GaTeCl, atomically thin sheet | DFT-r2SCAN | unit-cell parameter a 4.115 Å | b lattice parameter 5.889 Å | separation of the outermost nuclei along the surface normal 5.251 Å
GeTe, sheet | DFT-PBE | electron affinity χ 3.37 eV
lutetium niobate (space group P2/c), neutral niobium vacancy (V_Nb), periodic cell with 24 atoms | WC | net spin magnetisation per cell 5 Bohr magnetons | maximum spin magnetic moment on a single atom 1.092 Bohr magnetons
beta-BaZn2P2, (1 0 1) surface, 3.8 Å thick film | revPBE | computed band gap 0.76 eV
TaWSe4 (space group P-6m2), niobium replacing tantalum (Nb_Ta), site fraction 1/4 | r2SCAN+rVV10 (remark: doubtful: it includes the strain energy of another functional's geometry) | ΔE_sub -0.13 eV
MoCo2B4 (space group Immm) | DFT-PBEsol | density of states within about 0.2 eV of the Fermi energy 0.264 states/eV per atom
boron nitride (space group P-6m2), atomically thin sheet, layer count 2 | AM05 | computed band gap 4.38 eV [experiment: BN (P-6m2): optical gap = 6.15 eV (nanostructure, 1 layer, 4 K, deep-UV reflectance contrast)]
W3S4Se2 (space group Cm) | PET-OMAD-S+D3(BJ) (machine-learned potential) | V/N 17.2 Å³ per atom